With EAM (force field), we obtain for W<sub>3</sub>Al in No. 71 (uniaxial strain ε = +1.2% along [001]) an E(ε) − E(0) of 2.078 meV per atom and a uniaxial normal stress (compression negative) of 3.380 GPa.
With LDA, we obtain for VW<sub>2</sub>N<sub>3</sub> in No. 155 ((0001) biaxial strain, ε = +1.2%) an electronic density of states near the Fermi level (within about 0.4 eV) of 0.500 states/eV per atom, an E(ε) − E(0) of 6.396 meV per atom and an average of the two in-plane principal stresses (tension taken as positive) of 9.138 GPa.
With PBE, we obtain for V2AlC MAX phase in P63/mmc an electronic density of states near the Fermi level (within about 0.2 eV) of 0.578 states/eV per atom.
With CHGNet 0.3.0 (machine-learned potential), we obtain for ordered W<sub>0.75</sub>Mo<sub>0.25</sub>O<sub>3</sub> in No. 47 (uniaxial strain ε = -0.5% along [100]) an E(ε) − E(0) of 0.518 meV per atom and a uniaxial normal stress (compression negative) of -2.336 GPa.
With r²SCAN, we obtain for Ta<sub>3</sub>Ti<sub>2</sub>C<sub>5</sub> in No. 139 a heat of formation of -0.89 eV per atom.
Calculations on ordered Ge<sub>0.5</sub>Si<sub>0.5</sub>O<sub>2</sub> in No. 20 ((010) biaxial strain, ε = -0.5%) with HSE06+D3(BJ) yield a calculated E<sub>g</sub>^dir of 6.307 eV.
Calculations on PdNi<sub>3</sub> in No. 65 with PW91 yield a net spin moment of 0.59 μB/atom. Experiment gives Ni0.75Pd0.25 (alloy, Fm-3m) a saturation moment per atom of 0.59 μB.
Calculations on NbMnN in No. 109 with WC (remark: doubtful: it includes the strain energy of another functional's geometry) yield a heat of formation of -0.70 eV per atom.
With r²SCAN, we obtain for ScHf<sub>5</sub> in No. 189 (4 GPa) an electronic density of states near the Fermi level (within about 0.2 eV) of 0.582 states/eV per atom.
With vdW-DF-cx, we obtain for WMoSSe<sub>3</sub> in No. 156 (uniaxial strain ε = -0.8% along [11-20]) a calculated E<sub>gap</sub> of 0.50 eV.
Calculations on Cr<sub>6</sub>CdGe in No. 200 (+1.6% (001) biaxial strain, out-of-plane dimension fixed) with MACE-MPA-0 (machine-learned potential) yield an E(ε) − E(0) of 7.742 meV per atom and an average of the two in-plane principal stresses (tension taken as positive) of 5.649 GPa.
Calculations on ordered InAs<sub>0.75</sub>Sb<sub>0.25</sub> in No. 38 ((001) biaxial strain, ε = -4.5%) with r²SCAN yield a V/N of 28.7 Å^3/atom.
With PBEsol, we obtain for InBi in No. 129 an electronic density of states near the Fermi level (within about 0.2 eV) of 0.283 states/eV per atom, a Hill-averaged shear modulus G<sub>H</sub> of 19.80 GPa, an E<sub>Hill</sub> of 51.18 GPa, a C<sub>11</sub> of 66.52 GPa, a C<sub>12</sub> of 41.22 GPa and a C<sub>13</sub> of 30.64 GPa.
Calculations on TiVO<sub>4</sub> in No. 30 ((100) biaxial strain, ε = -3.6%) with r²SCAN yield an electronic density of states near the Fermi level (within about 0.4 eV) of 0.401 states/eV per atom, a spin polarization around the Fermi energy of 99.91 % and a maximum local spin moment of 1.022 μB.
Calculations on PtPdGeSi in No. 6 (uniaxial strain ε = -1% along [100]) with PBEsol yield a maximum first-shell bond length around silicon of 2.893 Å and an avg. transverse strain ε<sub>T</sub> of 0.354 %.
Calculations on ordered Cd<sub>0.25</sub>Zn<sub>0.75</sub>S in No. 156 with LDA yield a heat of formation of -0.90 eV per atom.